Compound; Symmetry; System; Functional; Remark; E_vac − EF [eV]; measured
D022 TiAl₃(100) surface; -; 7.6 Å film; PBE; -; 4.4; -
TiN(10-10) surface; P6₃/mmc; 7.6 Å film; PBE; -; 3.1; TiN (Fm-3m): work function = 3.75 eV
CoNiGeSi(010) surface; Pmc2₁; 11.6 Å film; RPBE; -; 4.1; -
TiHfCN(11-20) surface; R3m; 7.8 Å film; PBE; -; 3.0; -
fcc Ir(111) surface; Fm-3m; 6.7 Å film; PBE; -; 5.3; work function = 5.78 eV (single crystal, (111) face, recommended value from a review of measurements)
GdScSi₂(010) surface; Amm2; 6.3 Å film; PBE; -; 3.6; -
V2F3Br3; -; sheet; rVV10; doubtful; 5.8; -
AgO₄I(001) surface; I4₁/a; 8.8 Å film; PBEsol; doubtful; 7.1; -
In2GaTe2Se; P3m1; (11-20) surface, 4.2 Å film; PBEsol; -; 4.6; -
NiZnSe₂(11-20) surface; R-3m; 3.6 Å film; LDA; -; 5.2; -
CuSnO₂(100) surface; I4mm; 5.8 Å film; PBEsol; -; 4.9; -
TaAsP; C2/m; (100) surface, 12.1 Å film; PBE; -; 4.6; -
GaSn(10-10) surface; P6₃/mmc; 7.6 Å film; LDA; -; 4.3; -
PdNiSi(10-10) surface; P-62m; 10.7 Å film; PBE; -; 4.7; -
L12 PdCu₃(111) surface; -; 8.6 Å film; PBE; -; 4.8; -
FeCoNi(110) surface; I4mm; 8.7 Å film; PBEsol; -; 4.7; -
As; Cmce; sheet, 3 layers; LDA; -; 4.3; As (R-3m): work function = 3.75 eV (flagged relatively uncertain, photoemission)
Ge₃H; -; isolated sheet, with Cl for the outermost H; PBE; -; 5.9; -
CoCu₃(111) surface; Pm-3m; 4.1 Å film; revPBE; -; 4.0; -
GaBNSb(11-20) surface; R3m; 5.2 Å film; LDA; -; 4.8; -
Ta₂NbN₃(10-10) surface; P-62m; 4.5 Å film; optB88-vdW; -; 4.5; -
VWN₂(100) surface; Imm2; 5.6 Å film; r2SCAN; -; 4.6; -
TiTaAl2; Pmmm; (110) surface, 9.3 Å film; r2SCAN; -; 4.6; -
FeSi-type RuGe(001) surface; -; 7.2 Å film; LDA; -; 4.9; -
TaPbSe₂(11-20) surface; P-6m2; 3.5 Å film; r2SCAN; -; 4.5; -
NbWS₃Se; C2/m; isolated sheet, 2 layers; PBE+D3(BJ); -; 5.9; -
AuAg(11-20) surface; P-6m2; 8.6 Å film; PBEsol; -; 4.7; -
FeTi2S2Se2; C2/m; (110) surface, 9.7 Å film; PBEsol; doubtful; 4.8; -
Ni₃In₂Sb₂(001) surface; C2/m; 9.9 Å film; r2SCAN; -; 3.9; -
CoPdGe₂(100) surface; Pmn2₁; 5.1 Å film; r2SCAN; -; 4.6; -
Fe3CoPdNi; Amm2; (010) surface, 7.4 Å film; PBEsol; -; 4.6; -
Ga₂CO(11-20) surface; P3m1; 10.0 Å film; PBE; -; 4.9; -